First-principles data

DFT (PBEsol) predicts that a Ge2 La2 N1 Sc2(100) slab [I4/mmm, tetragonal] (8.7 Å film) has a workfunction of 2.89 eV.
DFT (PBEsol) gives a (100)-oriented slab of Ni1 Rh4 Zn1 (about 13 Å thick (on the ordered crystal's own axes)) a workfunction of 5.15 eV.
hybrid DFT (HSE06) predicts that the (11-20) surface of RuNi2Cu [P-6m2] (7.7 Å film) has a workfunction of 4.58 eV.
DFT (r2SCAN) predicts that a (110) film of W2Mo3 (about 9 Å thick, with Co for the outermost Mo) (remark: doubtful) has a workfunction of 4.51 eV.
DFT (PBEsol) gives the (100) surface of Sr2CoWO6 [I4/m] (11.0 Å film) (remark: not the ground state) a workfunction of 4.28 eV.
DFT (r2SCAN) predicts that an Ag3 Cu7(110) slab [P4mm, tetragonal] (3.9 Å film) has a workfunction of 4.63 eV.
r2SCAN+SOC predicts that an Al4 Ti2 Y1(100) slab [I4/mmm, tetragonal] (10.3 Å film) has a workfunction of 4.45 eV.
optPBE-vdW gives the (11-20) surface of TaVB4 [P6/mmm] (6.1 Å film) a workfunction of 5.19 eV.
hybrid DFT (HSE06) gives a Ga1 Ir2 Ti1(100) slab [I4/mmm, tetragonal] (8.1 Å film) a workfunction of 4.51 eV.
MGGAC gives a two-dimensional crystal of ordered GeSe0.5Te0.5 [R3m, rhombohedral] (2 layers) (remark: doubtful) a workfunction of 3.48 eV.
r2SCAN+SOC predicts that the (110) surface of ZrTaIr2 [P4/mmm] (8.4 Å film) has a workfunction of 4.19 eV.
In experiments on Te2 V1 (P-3m1), the work function is 4.7 eV (film, 1 layer, (001) face, 300 K, synchrotron photoemission). rev-vdW-DF2 gives a two-dimensional crystal of Te2 V1 [R3m, rhombohedral] (3 layers) a workfunction of 5.19 eV.
DFT (r2SCAN) predicts that the (010) surface of WTi3O8 [Immm] (9.8 Å film) has a workfunction of 4.87 eV.
Experimentally, InSe (R3m) has a work function of 4.5 eV ((001) face, XPS secondary-electron cutoff). HSE12s predicts that a NaCl-type InSe(001) slab (17.4 Å film) has a workfunction of 4.25 eV.
DFT (r2SCAN) gives a Ba1 Ga1 Pt1(001) slab [P2_13, cubic] (13.6 Å film) a workfunction of 2.87 eV.
hybrid DFT (HSE06) predicts that a (110)-oriented slab of Ga2 In3 Mg4 (about 8 Å thick (on the ordered crystal's own axes), with Al for the outermost In) (remark: doubtful: this k-mesh is coarse for a metal) has a workfunction of 3.69 eV.
optB88-vdW gives an Au1 Hf1 N1(100) slab [I4/mmm, tetragonal] (7.7 Å film) a workfunction of 3.75 eV.
DFT (r2SCAN) gives the (010) surface of SrPt2InSb [P21/m] (9.0 Å film) a workfunction of 3.83 eV.
DFT (PBEsol) predicts that an Ir2 Ti2 Y1(100) slab [I4/mmm, tetragonal] (8.4 Å film) has a workfunction of 3.89 eV.
mBEEF predicts that a Ba2 In1 O4(001) slab [I4/mmm, tetragonal] (13.1 Å film) has a workfunction of 4.30 eV.
DFT (PBEsol) gives a (10-11)-oriented slab of Al (about 11 Å thick, with Co for the outermost Al) a workfunction of 4.51 eV.
vdW-DF3-opt1 gives an Au3 Ca2 Pd2(110) slab [C2/m, monoclinic] (12.0 Å film) a workfunction of 3.56 eV.
DFT (PBEsol) predicts that a Ba1 Pd1 Sr2(001) slab [Cmcm, orthorhombic] (10.4 Å film) has a workfunction of 2.50 eV.
DFT (PBEsol) gives a Fe1 La1 Si3(100) slab [I4mm, tetragonal] (6.2 Å film) a workfunction of 3.93 eV.
HSEsol predicts that a N3 Zr4(100) slab [I4/mmm, tetragonal] (11.4 Å film) has a workfunction of 2.67 eV.
DFT (PBEsol) predicts that the (11-20) surface of NiCu5 [P-3m1] (6.3 Å film) has a workfunction of 4.58 eV.
DFT (PBEsol) gives a Mo4 V1 W8(10-11) slab [R-3m, rhombohedral] (7.6 Å film) a workfunction of 4.32 eV.
In experiments on Bi (R-3m), the work function is 4.4 eV (average of many determinations). hybrid DFT (HSE06) gives a Bi(10-11) slab [P6_3/mmc, hexagonal] (7.7 Å film) a workfunction of 4.36 eV.
DFT (PBEsol) predicts that an Al1 Cu1 Ge1(110) slab [F-43m, cubic] (4.1 Å film) (remark: doubtful) has a workfunction of 4.52 eV.
hybrid DFT (HSE06) gives an α-Sr2VO4(100) slab [I4/mmm, tetragonal] (9.4 Å film) a workfunction of 2.80 eV.
DFT (PBEsol) gives a (11-20)-oriented slab of K1 Tl1 (about 11 Å thick) a workfunction of 2.56 eV.
DFT (r2SCAN) gives the (001) surface of Mg4Co [C2/c] (3.9 Å film) (remark: doubtful) a workfunction of 3.45 eV.